Calculated properties

[SevenNet-l3i5 (machine-learned potential)] Y2SiS (I41/amd): arithmetic mean of the Voigt and Reuss shear moduli = 34.11 GPa, Hill Young's modulus EH = 88.68 GPa, second-order elastic constant C11 = 176.0 GPa, second-order elastic constant C12 = 32.53 GPa, second-order elastic constant C13 = 27.17 GPa, second-order elastic constant C33 = 143.3 GPa
[PBEsol] Rb2TlAs (Amm2, no. 38): arithmetic mean of the Voigt and Reuss shear moduli = 6.90 GPa, Hill Young's modulus EH = 18.02 GPa, Voigt-Reuss-Hill Poisson ratio ν_VRH = 0.305, longitudinal acoustic velocity (polycrystalline average) = 2.262 km/s, transverse sound velocity vt of the polycrystalline aggregate = 1.197 km/s, Debye temperature from elastic wave velocities = 117.7 K
[MACE-MPA-0 (machine-learned potential)] Al5P4As (Cm, no. 8): arithmetic mean of the Voigt and Reuss shear moduli = 43.18 GPa, Hill Young's modulus EH = 112.5 GPa, Voigt-Reuss-Hill Poisson ratio ν_VRH = 0.303, Vickers hardness HV from an empirical formula = 6.520 GPa, longitudinal acoustic velocity (polycrystalline average) = 7.631 km/s, transverse sound velocity vt of the polycrystalline aggregate = 4.059 km/s
[r2SCAN] Sr3LaPd4As4 (C2/m): arithmetic mean of the Voigt and Reuss shear moduli = 34.96 GPa, Hill Young's modulus EH = 91.20 GPa, Voigt-Reuss-Hill Poisson ratio ν_VRH = 0.304, longitudinal acoustic velocity (polycrystalline average) = 4.311 km/s, transverse sound velocity vt of the polycrystalline aggregate = 2.287 km/s, Debye temperature from elastic wave velocities = 266.3 K
[r2SCAN] β-copper pyrovanadate (C2/c, no. 15) (remark: not the ground state): arithmetic mean of the Voigt and Reuss shear moduli = 30.42 GPa, Hill Young's modulus EH = 81.06 GPa, maximum site-projected spin moment = 0.687 μB, Voigt-Reuss-Hill Poisson ratio ν_VRH = 0.332, longitudinal acoustic velocity (polycrystalline average) = 5.588 km/s, transverse sound velocity vt of the polycrystalline aggregate = 2.802 km/s [experiment: Cu2V2O7 (Fdd2): ordered moment = 0.84 μB (for Cu, 5 K, neutron powder diffraction)]
[MACE-MPA-0 (machine-learned potential)] Mo4Rh8CoNi3 (Cm): arithmetic mean of the Voigt and Reuss shear moduli = 122.2 GPa, Hill Young's modulus EH = 319.2 GPa, maximum phonon frequency at Γ (simulation cell) = 233.6 cm^-1, ΔE_mix vs. Amm2 MoRh2Co and Amm2 MoRh2Ni = -2.280 meV/atom, Voigt-Reuss-Hill Poisson ratio ν_VRH = 0.306, longitudinal acoustic velocity (polycrystalline average) = 6.309 km/s
[MACE-MPA-0 (machine-learned potential)] Ca3MgS3O (Amm2, no. 38): arithmetic mean of the Voigt and Reuss shear moduli = 32.65 GPa, Hill Young's modulus EH = 81.09 GPa, maximum phonon frequency at Γ (simulation cell) = 387.0 cm^-1, Voigt-Reuss-Hill Poisson ratio ν_VRH = 0.242, longitudinal acoustic velocity (polycrystalline average) = 6.177 km/s, transverse sound velocity vt of the polycrystalline aggregate = 3.605 km/s
[r2SCAN+D3(BJ)] Bi2Te2S (C2/m, no. 12): arithmetic mean of the Voigt and Reuss shear moduli = 18.95 GPa, Hill Young's modulus EH = 47.13 GPa, Voigt-Reuss-Hill Poisson ratio ν_VRH = 0.244
[PET-MAD-S 1.6+D3(BJ) (machine-learned potential)] B4Te3SeS4 (P1): arithmetic mean of the Voigt and Reuss shear moduli = 7.72 GPa, Hill Young's modulus EH = 19.25 GPa, maximum phonon frequency at Γ (simulation cell) = 919.0 cm^-1, Voigt-Reuss-Hill Poisson ratio ν_VRH = 0.247
[PET-OMat-S (machine-learned potential)] Mg8In3 (C2/m, no. 12): arithmetic mean of the Voigt and Reuss shear moduli = 12.87 GPa, Hill Young's modulus EH = 34.68 GPa, Voigt-Reuss-Hill Poisson ratio ν_VRH = 0.348, longitudinal acoustic velocity (polycrystalline average) = 3.939 km/s, transverse sound velocity vt of the polycrystalline aggregate = 1.904 km/s, Debye temperature from elastic wave velocities = 224.3 K
[SevenNet-l3i5 (machine-learned potential)] Ba2Mg2AsPO (Cmcm, no. 63): arithmetic mean of the Voigt and Reuss shear moduli = 25.70 GPa, Hill Young's modulus EH = 63.75 GPa, maximum phonon frequency at Γ (simulation cell) = 281.5 cm^-1, ΔE_mix vs. I4/mmm Ba2Mg2As2O and I4/mmm Ba2Mg2P2O = -1.904 meV/atom, Voigt-Reuss-Hill Poisson ratio ν_VRH = 0.240, longitudinal acoustic velocity (polycrystalline average) = 4.143 km/s
[MACE-MPA-0 (machine-learned potential)] Fe3Pt6Mn2Ni (C2/m, no. 12) (remark: not the ground state): arithmetic mean of the Voigt and Reuss shear moduli = 75.88 GPa, Hill Young's modulus EH = 200.9 GPa, maximum phonon frequency at Γ (simulation cell) = 238.6 cm^-1, ΔE_mix vs. P4/mmm FePt2Ni and P4/mmm FePt2Mn = 12.67 meV/atom, Voigt-Reuss-Hill Poisson ratio ν_VRH = 0.324, longitudinal acoustic velocity (polycrystalline average) = 4.455 km/s
[SevenNet-0 (machine-learned potential)] LuAg2O4 (I4_1/a, no. 88): arithmetic mean of the Voigt and Reuss shear moduli = 43.25 GPa, Hill Young's modulus EH = 115.7 GPa, second-order elastic constant C11 = 179.7 GPa, second-order elastic constant C12 = 79.82 GPa, second-order elastic constant C13 = 80.36 GPa, second-order elastic constant C33 = 238.6 GPa
[HSE12s] Sr4Ti2MoRuO12 (I4/mmm, no. 139): arithmetic mean of the Voigt and Reuss shear moduli = 108.4 GPa, Hill Young's modulus EH = 273.3 GPa, maximum phonon frequency at Γ (simulation cell) = 849.9 cm^-1, Voigt-Reuss-Hill Poisson ratio ν_VRH = 0.261, longitudinal acoustic velocity (polycrystalline average) = 7.580 km/s, transverse sound velocity vt of the polycrystalline aggregate = 4.311 km/s
[MACE-MPA-0 (machine-learned potential)] Be3HgTe2S2 (Cmm2, no. 35): arithmetic mean of the Voigt and Reuss shear moduli = 29.09 GPa, Hill Young's modulus EH = 74.85 GPa, maximum phonon frequency at Γ (simulation cell) = 497.0 cm^-1, ΔE_mix vs. P-43m Be3HgTe4 and P-43m Be3HgS4 = 74.36 meV/atom, Voigt-Reuss-Hill Poisson ratio ν_VRH = 0.287, longitudinal acoustic velocity (polycrystalline average) = 4.281 km/s
[MACE-MPA-0 (machine-learned potential)] Bi4YIn3O12 (P1): arithmetic mean of the Voigt and Reuss shear moduli = 41.32 GPa, Hill Young's modulus EH = 105.9 GPa, maximum phonon frequency at Γ (simulation cell) = 536.7 cm^-1, ΔE_mix vs. Pna21 BiInO3 and Pna21 BiYO3 = 3.667 meV/atom, Voigt-Reuss-Hill Poisson ratio ν_VRH = 0.282, longitudinal acoustic velocity (polycrystalline average) = 4.088 km/s
[PET-OMat-S (machine-learned potential)] Ba2MoWO6 (Fm-3m, no. 225): arithmetic mean of the Voigt and Reuss shear moduli = 43.52 GPa, Hill Young's modulus EH = 118.6 GPa, maximum phonon frequency at Γ (simulation cell) = 784.4 cm^-1, ΔE_mix vs. Pm-3m BaMoO3 and Pm-3m BaWO3 = -61.30 meV/atom, Voigt-Reuss-Hill Poisson ratio ν_VRH = 0.363, longitudinal acoustic velocity (polycrystalline average) = 5.220 km/s
[PBEsol] CdZn3Se2Te2 (P3m1, no. 156): arithmetic mean of the Voigt and Reuss shear moduli = 20.52 GPa, Hill Young's modulus EH = 54.37 GPa, second-order elastic constant C11 = 77.78 GPa, second-order elastic constant C12 = 38.99 GPa, second-order elastic constant C13 = 32.50 GPa, second-order elastic constant C33 = 102.9 GPa
[MACE-MPA-0 (machine-learned potential)] FeCoPd2P2 (P-4m2, no. 115): arithmetic mean of the Voigt and Reuss shear moduli = 66.18 GPa, Hill Young's modulus EH = 175.8 GPa, second-order elastic constant C11 = 255.3 GPa, second-order elastic constant C12 = 135.6 GPa, second-order elastic constant C13 = 113.5 GPa, second-order elastic constant C33 = 297.4 GPa
[rVV10] Co3RhTe4Br4 (R3m, no. 160): arithmetic mean of the Voigt and Reuss shear moduli = 16.42 GPa, Hill Young's modulus EH = 42.69 GPa, second-order elastic constant C11 = 95.78 GPa, second-order elastic constant C12 = 34.99 GPa, second-order elastic constant C13 = 15.31 GPa, second-order elastic constant C33 = 38.17 GPa
[MACE-MPA-0+D3(BJ) (machine-learned potential)] KCaSbI6 (P312): arithmetic mean of the Voigt and Reuss shear moduli = 4.93 GPa, Hill Young's modulus EH = 13.19 GPa, second-order elastic constant C11 = 22.94 GPa, second-order elastic constant C12 = 13.06 GPa, second-order elastic constant C13 = 9.18 GPa, second-order elastic constant C33 = 16.31 GPa
[PET-OMAD-S (machine-learned potential)] Zn8InGa3Mg4 (P-1): arithmetic mean of the Voigt and Reuss shear moduli = 12.24 GPa, Hill Young's modulus EH = 33.98 GPa, maximum phonon frequency at Γ (simulation cell) = 278.0 cm^-1, Voigt-Reuss-Hill Poisson ratio ν_VRH = 0.388, longitudinal acoustic velocity (polycrystalline average) = 3.398 km/s, transverse sound velocity vt of the polycrystalline aggregate = 1.456 km/s
[MACE-MPA-0 (machine-learned potential)] TaNi (P4/nmm, no. 129): arithmetic mean of the Voigt and Reuss shear moduli = 66.20 GPa, Hill Young's modulus EH = 175.0 GPa, second-order elastic constant C11 = 204.4 GPa, second-order elastic constant C12 = 140.1 GPa, second-order elastic constant C13 = 129.5 GPa, second-order elastic constant C33 = 274.4 GPa
[PET-MAD-S 1.6 (machine-learned potential)] RuWO5 (Amm2, no. 38): arithmetic mean of the Voigt and Reuss shear moduli = 87.51 GPa, Hill Young's modulus EH = 228.5 GPa, Voigt-Reuss-Hill Poisson ratio ν_VRH = 0.306, longitudinal acoustic velocity (polycrystalline average) = 6.828 km/s, transverse sound velocity vt of the polycrystalline aggregate = 3.612 km/s, Debye temperature from elastic wave velocities = 512.5 K